Computed values

Calculations on Sn2GeSi3N8 in Cc with MS1 yield a volume of 12.7 Å³ per atom.
With MEAM (force field), we obtain for MnCoFe6Ni16 in Cmmm a volume of 11.3 Å³ per atom.
With r²SCAN, we obtain for CaAg2In in P6_3/mmc a volume of 22.7 Å³ per atom.
With r²SCAN, we obtain for LuPt5As in P4/mmm a volume of 16.8 Å³ per atom.
Calculations on SrPb2V2O8 in R-3m with PET-MAD-S 1.6+D3(BJ) (machine-learned potential) yield a volume of 14.2 Å³ per atom.
With GGA-PBEsol, we obtain for ScIn4N5 in I4/m a volume of 12.3 Å³ per atom.
Experiment gives PdTe (P63/mmc) a volume of 21.17 Å³/atom (diffraction). Calculations on kotulskite (palladium monotelluride) with r²SCAN yield a volume of 21.7 Å³ per atom.
Calculations on Ba3Hf3AsP5 in Cm with HSE yield a volume of 24.8 Å³ per atom.
With PET-OMat-S (machine-learned potential), we obtain for niobium tin carbide in Cmcm a volume of 16.1 Å³ per atom.
With PET-OMat-S (machine-learned potential), we obtain for Cs2MnF2Cl4 in I4/mmm a volume of 29.8 Å³ per atom.
Calculations on B2 cobalt monoaluminide with PET-OMat-S (machine-learned potential) yield a volume of 11.6 Å³ per atom.
Calculations on Ta3TiC4 in I4/mmm with GGA-PBEsol yield a volume of 10.7 Å³ per atom.
With r²SCAN-L, we obtain for Zr6RuInSi in P-6 a volume of 20.9 Å³ per atom.
Calculations on ReGaSi in P4/nmm with PET-OMat-S (machine-learned potential) yield a volume of 14.0 Å³ per atom.
Calculations on Fe2Pt2PdNi3 in C2/m with r²SCAN yield a volume of 12.9 Å³ per atom.
With PET-OMat-S (machine-learned potential), we obtain for Ru3Ir in P63/mmc a volume of 13.9 Å³ per atom.
Calculations on Y2InGaAl4 in P4/mmm with MACE-MPA-0 (machine-learned potential) yield a volume of 20.4 Å³ per atom.
With GGA-PBEsol, we obtain for CsKSnF6 in C2 a volume of 22.6 Å³ per atom.
Calculations on Nb5Co in P4/mmm with r²SCAN yield a volume of 16.7 Å³ per atom.
With GGA-PBEsol, we obtain for Ti3Cr5 in Im-3m a volume of 12.8 Å³ per atom.
Calculations on WAlGe in I4mm with GGA-PBEsol yield a volume of 14.9 Å³ per atom.
Calculations on Hf2Ru6C in Fm-3m with GGA-PBEsol yield a volume of 13.8 Å³ per atom.
With r²SCAN, we obtain for YAu2Ga2 in I4/mmm a volume of 19.7 Å³ per atom.
With GGA-PBEsol, we obtain for YCu4P2 in P4_2/mnm a volume of 13.7 Å³ per atom.